{"compound": "CrB-type niobium monoboride", "method": "r2SCAN", "cell volume per atom [A^3/atom]": 11, "lab value": "volume 11.39 Å³/atom (diffraction)"}
{"compound": "Ba2Sr(O2)3", "space_group": "I4/mmm, no. 139", "method": "r2SCAN+rVV10", "E_form [eV atom⁻¹]": -2.1}
{"compound": "K2MgGeTe4", "space_group": "I-42m", "method": "r2SCAN+rVV10", "shear modulus [GPa]": 13, "Young's modulus [GPa]": 33}
{"compound": "Li18CaMg2Hf6Zr6N24", "space_group": "P-3m1", "method": "r2SCAN", "E_form [eV atom⁻¹]": -1.4}
{"compound": "Tb6Zr6N11", "space_group": "R-3m, no. 166", "method": "r2SCAN", "E_form [eV atom⁻¹]": -1.9}
{"compound": "CoRhGe2", "space_group": "Pmn21, no. 31", "method": "LDA", "magnetic moment per atom [μ_B/atom]": 0.0}
{"compound": "Hf2Ge2AsTe", "space_group": "P4mm, no. 99", "method": "r2SCAN", "E_form [eV atom⁻¹]": -0.7}
{"compound": "cubic boron nitride", "method": "r2SCAN+rVV10", "B_0 [GPa]": 395, "lab value": "bulk modulus 400 GPa (zinc blende, Brillouin scattering)"}
{"compound": "Sr24W8PN31", "space_group": "Cm, no. 8", "system": "(110)-oriented surface", "method": "r2SCAN", "remark": "perhaps lowered by a distortion", "γ_surf [J m-2]": 1.0}
{"compound": "tin(II) fluoroborate", "space_group": "C2/m, no. 12", "method": "r2SCAN+rVV10", "B_0 [GPa]": 46}
{"compound": "PdBiSb", "space_group": "P213", "method": "r2SCAN", "cell volume per atom [A^3/atom]": 25}
{"compound": "Ba2NiPtO6", "space_group": "P31m, no. 157", "system": "ISPIN = 1", "method": "r2SCAN+U", "cell volume per atom [A^3/atom]": 14}